{"compound": "SrCo12B6", "space_group": "R-3m", "method": "r2SCAN meta-GGA", "largest atomic moment [μB]": 1.37, "magnetisation [T]": 0.63, "size of the spin polarisation at Fermi level [%]": 13, "lead of parallel spins over the best other order [meV per magnetic atom]": 5}
{"compound": "YZr3Mn4Fe16", "space_group": "P-43m", "method": "r2SCAN meta-GGA", "largest atomic moment [μB]": 3.76, "magnetisation [T]": 1.71, "size of the spin polarisation at Fermi level [%]": 75, "lead of parallel spins over the best other order [meV per magnetic atom]": 115}
{"compound": "Ho13Cr5Sb6O42", "space_group": "P1", "method": "r²SCAN+U", "remark": "4f moments left out; the magnetic order is undecided", "largest atomic moment [μB]": 2.46, "magnetisation [T]": 0.22, "lead of parallel spins over the best other order [meV per magnetic atom]": 0.0}
{"compound": "MgNiMnF6", "space_group": "P-42_1m", "method": "r²SCAN+U", "largest atomic moment [μB]": 4.23, "magnetisation [T]": 0.00, "lead of parallel spins over the best other order [meV per magnetic atom]": -8}
{"compound": "Co2NiB", "space_group": "Pnma", "method": "r2SCAN meta-GGA", "largest atomic moment [μB]": 1.56, "magnetisation [T]": 1.03, "size of the spin polarisation at Fermi level [%]": 59, "lead of parallel spins over the best other order [meV per magnetic atom]": 15}
{"compound": "CdI2-type TiCl2", "method": "HSE06+D3", "remark": "the magnetic order is undecided", "largest atomic moment [μB]": 1.49, "magnetisation [T]": 0.00, "lead of parallel spins over the best other order [meV per magnetic atom]": -54}
{"compound": "CaOs4B4", "space_group": "P4_2/n", "method": "r2SCAN meta-GGA", "remark": "the magnetic order is undecided", "largest atomic moment [μB]": 0.15, "magnetisation [T]": 0.10, "size of the spin polarisation at Fermi level [%]": 5, "lead of parallel spins over the best other order [meV per magnetic atom]": 2}
{"compound": "ZrCuSiAs-type LaMnAsO", "expt.": "ordered moment = 3.34 μB (tetragonal, powder, for Mn, 2 K, neutron diffraction)", "method": "r2SCAN meta-GGA", "largest atomic moment [μB]": 3.91, "magnetisation [T]": 0.00, "lead of parallel spins over the best other order [meV per magnetic atom]": -475}